Simulation summary

crystal  symmetry  case  expt.  theory  remark  result
BaBi₂S₄  R3̄m, rhombohedral  cell parameters taken from SrBi₂S₄  -  r²SCAN+rVV10  -  lowest optical phonon at the zone centre (negative if imaginary) 31.63 cm⁻¹
MoTe₂  P6̄m2, hexagonal  -  MoTe2 (P63/mmc): highest zone-centre phonon 290 cm⁻¹ (micro-Raman)  r²SCAN+rVV10  without LO-TO splitting  highest zone-center phonon frequency 292 cm⁻¹
BaAl₂S₄  I422, tetragonal  -  -  DFT-PBEsol  doubtful  mean electron effective mass 0.62 electron masses
HfSnO₄  Cmmm, orthorhombic  -  -  DFT-HSE06  -  computed smallest direct gap 4.171 eV
Ti₄BN₃  Pm3̄m, cubic  cell parameters taken from Hf₄BN₃  -  DFT-PBEsol  -  density of states within about 0.2 eV of the Fermi level 0.460 states/eV per atom
LiRuF₆  P312, trigonal  under biaxial strain of +3% in the (112̄0) plane  -  vdW-DF-C09  -  largest spin moment on one atom 1.966 μB; energy relative to the unstrained cell 4.286 meV/atom; mean in-plane stress, positive in tension 1.818 GPa
BaZnGa₂Al  I4̄m2, tetragonal  -  -  HSE03+SOC  -  elastic constant C33 88.77 GPa; elastic constant C44 53.12 GPa; Poisson's ratio (Hill average) 0.189; longitudinal speed of sound in a polycrystal 4.432 km/s; transverse speed of sound in a polycrystal 2.746 km/s; elastic Debye temperature 319.5 K
Hf₃N₂  R3m, rhombohedral  -  -  DFT-r2SCAN  -  resistivity times mean free path, ρλ (along c) 12.47 10⁻¹⁶ Ω m²
Zn₇P  Fm3̄m, cubic  -  -  MN15-L  -  computed band gap 0.00 eV
ZrSc₃Fe₂Pd₂  I4mm, tetragonal  -  -  vdW-DF-cx  doubtful: it includes the strain energy of another functional's geometry  formation energy -0.55 eV per atom
Hf2TiCoV4Ge4  Amm2  -  -  SG4  -  density of states within about 0.4 eV of the Fermi level 0.748 states/eV per atom
ScNi2P2  I4/mmm  -  -  optPBE-vdW  -  density of states within about 0.2 eV of the Fermi level 0.323 states/eV per atom
Cd6Se3TeS2  P31m  -  -  DFT-PBEsol  -  volume 27.8 Å³ per atom
ZrRuIrAl  Imm2  -  -  HISS+SOC  -  computed band gap 0.96 eV
SrSbN  P2₁/m, monoclinic  -  -  HSE12+SOC  -  computed band gap 0.00 eV
Hf₂SnPtSe₈  P2/m, monoclinic  -2.4% uniaxial strain parallel to [100]  -  rVV10  without LO-TO splitting  highest zone-center phonon frequency 223 cm⁻¹